Computed values

Ti2Ni2AlSb (R3m) was studied in LDA, where its harmonic mean of the directional hole effective masses equals 0.817 m_0.
ordered Mg₀.₅Zn₀.₅Te (Cm, no. 8) was studied in PBEsol, where its volume equals 30.5 A^3/atom.
Hf₂Ba₂N₃F₃ (P4mm, no. 99) was studied in PET-MAD-S 1.6 (machine-learned potential) (remark: doubtful: it relaxed to a cell whose proportions differ from the given one's by over 8%), where its E_f equals -2.49 eV per atom.
In3GaSe4 (P3m1) (+0.75% uniaxial strain along [1-100]) was studied in PBE+D3(BJ), where its calculated bandgap energy equals 0.27 eV.
Within LDA, MnCdSe₂ (Cm, no. 8) is found to have a largest local spin magnetic moment μ_spin of 3.977 μ_B.
GaYP₂ (P4̄m2, no. 115) was studied in PBE (remark: doubtful: the gap is so narrow that the bands may be inverted), where its harmonic mean of the directional hole effective masses equals 0.713 m_0.
Within LDA, Sc₂Ge₂O₅ (P3̄m1, no. 164) (remark: doubtful) is found to have a harmonic mean of the directional hole effective masses of 1.850 m_0.
Within PET-MAD-S 1.6 (machine-learned potential), GaIn₂As₃ (Imm2, no. 44) (remark: without LO-TO splitting) is found to have an ω_max(Γ) of 241 cm⁻¹.
A freestanding sheet of ordered PtS₀.₅SeTe₀.₅ was studied in LDA (remark: doubtful), where its ionization energy equals 5.28 eV.
Within PBEsol, Ru₄RbO₈ (I4/m, no. 87) is found to have an a of 9.867 Å, a unit cell dimension c of 3.145 Å, a volumetric mass density of 6.701 g/cc, a mean nearest-neighbor separation of 2.025 Å, a d_min(Ru–first shell) of 1.918 Å and a longest Ru–neighbour distance in the first coordination sphere of 2.037 Å.
Ti₃SrBa₂O₉ (P3m1, no. 156) was studied in PBE, where its calculated bandgap energy equals 2.41 eV.
Within PBEsol, VTaO₅ (I4mm, no. 107) is found to have a volume of 17.0 A^3/atom. Measurements on VTaO5 (Pnma) find a volume of 16.19 Å³/atom (diffraction).
Within PW91, HfTiCN (P4/mmm) (on the lattice of HfZrCN) is found to have a mean density of states in a window of roughly ±0.2 eV centred on EF of 0.339 states/eV per atom and an avg. Fermi velocity vF of 5.997 10⁵ m/s.
Within r2SCAN, HfZrN2O (Cm) is found to have a d_min(Hf–first shell) of 2.051 Å and a longest Hf–neighbour distance in the first coordination sphere of 2.357 Å.
Within PBE, BiSbN₂Cl₂ (Cmmm, no. 65) (at 3 GPa) is found to have a longest N–neighbour distance in the first coordination sphere of 2.275 Å and a ΔV/V0 of -3.931 %.
Within PBE+D3(BJ), a freestanding sheet of bismuth(III) telluride (-1% in-plane biaxial strain) is found to have a frequency of the lowest Γ-point optical mode (negative values denote imaginary frequencies) of 40.57 cm⁻¹.
Within PBE, PtTa4C4Sn (P3m1) is found to have a mean density of states in a window of roughly ±0.2 eV centred on EF of 0.589 states/eV per atom.
Sc3InO6 (R3) was studied in MACE-MPA-0 (machine-learned potential) (remark: without LO-TO splitting), where its ω_max(Γ) equals 607 cm⁻¹.
H₄MnO₂Br₂ (C2/m, no. 12) ([010] axis strained uniaxially by +3%) was studied in r2SCAN+rVV10 (remark: not the ground state; doubtful), where its average electron effective mass equals 1.92 m_0.
Within PBE, lithium manganese arsenate (I4̄, no. 82) ([001] axis strained uniaxially by +1.6%) is found to have an average electron effective mass of 0.45 m_0.
Within LDA, NiTa (P4/nmm, no. 129) (at 7.5 GPa) is found to have a calculated bandgap energy of 0.00 eV.
ScCu2AlO4 (C2/m) was studied in PBEsol (remark: doubtful), where its harmonic mean of the directional hole effective masses equals 5.424 m_0.
Pt₂ThGe₂ (P4/nmm, no. 129) was studied in r2SCAN+D3(BJ), where its mean density of states in a window of roughly ±0.2 eV centred on EF equals 0.347 states/eV per atom.
Within Stillinger-Weber (force field), ordered Cd₀.₅Zn₀.₅S (P3m1, no. 156) is found to have an elastic stiffness constant C44 of 31.85 GPa, a Poisson's ratio νH in the Hill approximation of 0.292, an aggregate compressional wave velocity VP of 5.360 km s⁻¹, a transverse sound velocity vt of the polycrystalline aggregate of 2.907 km s⁻¹ and a Debye temperature from elastic constants of 343.8 K.
Within r2SCAN, In3PSb2 (I4/mmm) (-0.8% uniaxial strain along [100]) is found to have a volume of 25.8 A^3/atom.
Within Stillinger-Weber (force field), zinc telluride (P6₄22, no. 181) (remark: doubtful: it relaxed to a cell whose proportions differ from the given one's by over 8%) is found to have a Voigt–Reuss–Hill shear modulus of 16.69 GPa, a Young's modulus E in the Hill approximation of 46.16 GPa, a ΔE relative to the ZB phase of 359.9 meV atom⁻¹, a Poisson's ratio νH in the Hill approximation of 0.383, an aggregate compressional wave velocity VP of 3.831 km s⁻¹ and a transverse sound velocity vt of the polycrystalline aggregate of 1.671 km s⁻¹. In experiments on ZnTe (F-43m), the shear modulus is 23.5 GPa, the Young's modulus is 60 GPa (polycrystal, 298 K), the Poisson's ratio is 0.31 and the longitudinal speed of sound is 3.8 km/s (298 K).
ordered Hf₀.₅Ti₀.₅Si (P2₁/m, no. 11) was studied in PBE, where its volume equals 16.1 A^3/atom.
Within r2SCAN, tetradymite-type Sb₂SeTe₂ (remark: doubtful: it includes the strain energy of another functional's geometry) is found to have an E_f of -0.18 eV per atom.
Within PBE, anatase-type stannic oxide (I4₁/amd, no. 141) (-3% uniaxial deformation along [110], cell otherwise fixed) is found to have an E_strain of 7.439 meV atom⁻¹ and a stress along the uniaxial loading direction (positive for tension) of -5.571 GPa.
NbTaHfC₃ (P3̄m1, no. 164) (P3̄m1 ordered phase, 33% dissimilar pairs) was studied in PET-OMat-S (machine-learned potential), where its bulk elastic modulus equals 275 GPa.
Within PET-OMat-S+D3(BJ) (machine-learned potential), WTiBi₂O₈ (C2, no. 5) (remark: without LO-TO splitting) is found to have an ω_max(Γ) of 779 cm⁻¹.
Within LDA, beta-silicon carbide is found to have a relative energy vs. the R3m polymorph of 0.06 meV atom⁻¹.